| compound | symmetry | method | result | lab value |
|---|---|---|---|---|
| SrCaLaNbO6 | Pc | HSE06 | computed minimum direct band gap 5.27 eV | - |
| ordered Sn0.5Ge0.5O2 | Cmmm | HSE06 | computed minimum direct band gap 2.97 eV | - |
| CuNbO3 | C2/m | HSE06 | computed minimum direct band gap 2.43 eV; computed energy gap including spin-orbit interaction 2.36 eV; D_calc 4.83 g cm⁻³; energy relative to the most stable decomposition products 12 meV/atom | smallest direct gap 2.09 eV (powder, diffuse reflectance), band gap 2.0 eV (monoclinic) |
| Te2Se | P3m1 | HSE06 | computed minimum direct band gap 0.83 eV | - |
| Cs2LiNbO4 | Cmc21 | HSE06 | computed minimum direct band gap 5.83 eV; computed energy gap including spin-orbit interaction 5.81 eV | - |
| SrBi2O(BO3)2 | P63/m | HSE06 | computed minimum direct band gap 4.05 eV | - |
| Sc2I3 | C2/m | HSE06 | computed minimum direct band gap 1.13 eV; computed energy gap including spin-orbit interaction 0.88 eV | - |
| In5As3Se3 | Pmm2 | HSE06 | computed minimum direct band gap 0.84 eV; computed energy gap including spin-orbit interaction 0.82 eV | - |